Calculated properties

NiFeB2 (space group Pmn2_1), neutral V_{Fe} defect, 32-atom cell, from the pure elements
functional: PBE
formation energy: 1.61 eV

Zr3CN2 (0 0 1) surface (space group I4/mmm), 20.9 Å film
functional: PBEsol
work function φ: 2.34 eV

HfN (10-10) surface (space group P6_3/mmc), 5.4 Å film
functional: PBEsol
⟨dNN⟩: 2.160 Å
film thickness (nucleus to nucleus): 3.985 Å
shortest interatomic distance: 2.140 Å

InSbSeTe2 (space group R3m), nanosheet, 2 layers
functional: r2SCAN+D3(BJ)
energy of cleavage: 0.36 J m⁻²

In3As2Sb (space group Pm), neutral As vacancy (site 4 of 4), 24-atom cell
functional: PBE
average outward displacement of the defect's nearest neighbors: -0.169 Å
maximum change in position of a host atom: 0.710 Å

wurtzite InN (11-20) surface (space group P6_3mc), 9.0 Å film
functional: PBEsol+D3
VBM depth below vacuum: 5.39 eV

TiSi2-type TiGe2 (1 0 0) surface, 3.7 Å film
functional: LDA
remark: doubtful: it includes the strain energy of another functional's geometry
γ_surf: 1.72 J m⁻²

ZrN (space group P63/mmc), C substituting for N, 12.5% C
functional: PBEsol
electronic DOS in a window of about ±0.4 eV centered on the Fermi energy: 0.261 states/eV per atom

MgO (space group P42/mnm)
functional: LDA
average volume per atom: 12.0 Å^3/atom
measured: MgO (Fm-3m): volume 9.35 Å³/atom (300 K, diffraction)

hexagonal Pt2Si
functional: PBEsol
electronic DOS in a window of about ±0.4 eV centered on the Fermi energy: 0.200 states/eV per atom

α-Zr (space group P6_3/mmc), neutral H_{i} defect, 36-atom cell
functional: LDA
electronic DOS in a window of about ±0.4 eV centered on the Fermi energy: 1.098 states/eV per atom

low cristobalite (SiO2)
functional: r2SCAN
calculated maximum bandgap in the neighbourhood of the Fermi energy: 6.147 eV
calculated HOMO-LUMO energy gap ΔEHL: 6.147 eV
measured: SiO2 (phase not stated): band gap 9.0 eV (300 K)

ZnMg2CdSe4 (space group P-42m)
functional: PBE
harmonic mean of the directional hole effective masses: 0.354 m₀
isotropic shear modulus μ (Hill approximation): 17.95 GPa
Hill-averaged Young's modulus: 47.87 GPa
highest Γ-point phonon frequency of the simulation cell: 282.4 cm^-1
enthalpy of mixing ΔH_mix from the P-43m end members CdZn3Se4 and CdMg3Se4: 5.218 meV atom⁻¹
νH: 0.333

greenockite (CdS)
functional: PBE+D3(BJ)
average volume per atom: 25.5 Å^3/atom
measured: volume 25.12 Å³/atom (diffraction)

ZnCd2S3 (1 0 0) surface (space group C2), 18.0 Å film
functional: r2SCAN
conduction band minimum below the vacuum level: 4.25 eV

SrAuSi3 (space group I4mm), Ge substituting for Si (5-fold site), 1 in 15
functional: r2SCAN
lattice parameter a: 4.428 Å
c: 9.985 Å
mean distance between the dopant and its 5 nearest neighbours: 2.620 Å
change in average atomic volume: 0.873 %

Ga2S2Te (space group I41md), Sn substituting for Ga, 1 in 12
functional: vdW-DF-C09
remark: doubtful: it includes the strain energy of another functional's geometry
ΔE_sub: 1.49 eV

MoWSi2C4 (space group P3m1), Al_{Si} defect (site 1 of 2), 1 in 8
functional: r2SCAN+SOC
electronic DOS in a window of about ±0.4 eV centered on the Fermi energy: 0.381 states/eV per atom

GeSi5N8 (space group Pm), neutral N vacancy (site 1 of 8), 28-atom cell
functional: HSE03
calculated maximum bandgap in the neighbourhood of the Fermi energy: 1.777 eV
calculated HOMO-LUMO energy gap ΔEHL: 0.771 eV
total spin magnetic moment of the cell: 0.999 Bohr magnetons
maximum local spin moment: 0.226 Bohr magnetons

ordered Hf0.5Zr0.5O2 (space group C2/m), Sb_{Zr} defect, 16.7% Sb
functional: PBE
lattice parameter a: 11.47 Å
b lattice parameter: 4.032 Å
c: 8.064 Å
mean distance between the dopant and its 6 nearest neighbours: 2.144 Å
change in average atomic volume: 0.667 %

InSbTe3 (space group R3m), nanosheet, 1 layer
functional: LDA
remark: doubtful
conduction band minimum below the vacuum level: 5.16 eV

Sr2HfZrS6 (space group I4/m)
functional: BLYP
remark: doubtful
harmonic mean of the directional hole effective masses: 0.313 m₀

1T-TiSe2
functional: r2SCAN+D3(BJ)
formation energy from the elements: -1.31 eV atom⁻¹

β-GaS (space group P6_3/mmc), nanosheet, 1 layer
functional: LDA
calculated minimum direct band gap: 2.569 eV
measured: bulk GaS (P63/mmc): smallest direct gap 2.8 eV (298 K, approximate one-photon absorption edge)